## ordered PtZrMo0.5W0.5S6 [No. 5]
PBEsol+DMFT results
computed band gap: 0.00 eV

## SnMnTlKI6 [No. 146]
HSE results
computed band gap: 2.16 eV

## InCuCo3Sb [No. 156]
WC results
computed band gap: 0.00 eV

## Mg2Pt4B [Cmmm], at 9 GPa
HSE results
computed band gap: 0.00 eV

## bismuth monotelluride [No. 225]
rev-vdW-DF2 results
computed band gap: 0.00 eV

## Au6PdHf [No. 5]
HSE results
computed band gap: 0.00 eV

## YPd6Sb [P4/mmm]
LDA results
computed band gap: 0.00 eV

## rutile SnO2 [P42/mnm], +1.6% uniaxial strain along [110], other dimensions held
HSE results
computed band gap: 2.76 eV
expt.: unstrained SnO2 (P42/mnm): band gap = 3.6 eV (300 K, optical)

## cubic Laves phase Al2Pu
HISS results
remark: not the ground state
computed band gap: 0.00 eV
expt.: band gap = 0 eV (MgCu2 type, metallic, no gap)

## Ag8Al2P [C2/m], on the lattice of Pd8Al2P
r²SCAN results
computed band gap: 0.00 eV

## Ru2Cr [No. 12], +2.4% biaxial strain in the (001) plane
BLYP results
computed band gap: 0.00 eV

## MnCsSb [No. 129], on the lattice of RbMnSb
DD-r2SCANH results
computed band gap: 1.25 eV

## C4H5N3O2 [No. 1], at 3 GPa
r²SCAN results
computed band gap: 2.23 eV

## diantimony tritelluride [No. 164], +1% uniaxial strain along [1-100]
GW (G₀W₀@r2SCAN) results
computed band gap: 0.57 eV
expt.: unstrained Sb2Te3 (phase not stated): band gap = 0.3 eV (thermal gap, slowly crystallized samples; zero gap also reported)

## Pt7Nb2 [No. 12]
OFR2 results
computed band gap: 0.00 eV

## PtAg6 [I4/mmm]
HISS results
computed band gap: 0.00 eV